Computed values

Hf3ZrO8 (P-4m2, tetragonal), -2.4% (001) biaxial strain
functional: DFT (PBE)
CBM effective mass: 1.20 m0

CsH2PO4 (P21), -2.4% biaxial strain in the (001) plane, other dimensions held
functional: PET-OMat-S (machine-learned potential)
energy difference ΔE with respect to the unstrained lattice: 3.890 meV/atom
mean in-plane normal stress in the tension-positive convention: -1.793 GPa

wurtzite MgTe (P63mc), -2% biaxial strain in the (11-20) plane
functional: HSE03
computed minimum vertical band gap: 3.061 eV
experimental value: unstrained MgTe (β, wurtzite, P63mc): band gap 3.49 eV (direct)

rocksalt strontium sulfide (Fm-3m, cubic)
functional: HSE06@PBE
computed E_gap: 3.48 eV
experimental value: band gap 4.1 eV (298 K)

NbSnSe2Te2 (P2/m, monoclinic), -1.5% (001) biaxial strain
functional: PBE+D3(BJ)
lattice parameter along the a axis: 6.025 angstrom
unit-cell edge length b: 3.619 angstrom
unit-cell parameter c: 7.113 angstrom
theoretical density: 6.689 g cm⁻³
mean nearest-neighbour (NN) spacing: 2.683 angstrom
minimum first-shell coordination distance d_min of Te: 2.800 angstrom

Ge2Sb2Se2Te3 (Cm, monoclinic), -1.5% (100) biaxial strain
functional: DFT (PBEsol)
first-shell Se bond distance (max.): 3.178 angstrom
out-of-plane strain normal to (100): 0.454 %

Sr2CoTeO6 (I4/m, tetragonal)
functional: r2SCAN meta-GGA
remark: doubtful: it includes the strain energy of another functional's geometry
formation energy from the elements: -2.09 eV atom⁻¹

Bi2Sb2SeTe5 (R3m, rhombohedral), -2.25% equibiaxial strain in (0001), other strain components zero
functional: PBE+D3(BJ)
energy difference ΔE with respect to the unstrained lattice: 10.76 meV/atom
mean in-plane normal stress in the tension-positive convention: -2.531 GPa

NbRuRhCo (Pmmm, orthorhombic), +3% (001) biaxial strain
functional: DFT (PBEsol)
first-shell Ru bond distance (max.): 2.729 angstrom
out-of-plane strain normal to (001): -2.790 %

B1 rubidium fluoride, -3% (110) biaxial strain
functional: DFT (PBE)
energy difference ΔE with respect to the unstrained lattice: 6.341 meV/atom
mean in-plane normal stress in the tension-positive convention: -1.478 GPa

MnPd2Sb (Fm-3m, cubic), using the MnNi2Sb cell parameters
functional: DFT (PBE)
DOS within ~0.2 eV of E_F: 0.440 states/eV per atom
⟨v_F⟩: 5.704 10⁵ m/s
degree of spin polarisation around E_F: -10.35 %
highest spin moment of any atom: 3.504 μ_B

Y2Sc2GaN5 (Cm, monoclinic)
functional: revPBE
directionally averaged hole effective mass (harmonic mean): 0.608 m0

SnS (tin monosulfide) (P4/nmm, tetragonal)
functional: DFT-LDA
cell volume per atom: 23.2 Å³/atom
experimental value: SnS (Pnma): volume 24.19 Å³/atom (diffraction)

WTeMo2O12 (P4, tetragonal)
functional: B3LYP
computed E_gap: 2.19 eV

MgMnO2 (R-3m, rhombohedral)
functional: MACE-MPA-0 (machine-learned potential)
remark: not the ground state
cell volume per atom: 10.8 Å³/atom

Y2AlSi2 (Immm), +1.5% biaxial strain in the (001) plane, other dimensions held
functional: DFT (PBEsol)
DOS within ~0.2 eV of E_F: 0.486 states/eV per atom
energy difference ΔE with respect to the unstrained lattice: 5.728 meV/atom
mean in-plane normal stress in the tension-positive convention: 3.045 GPa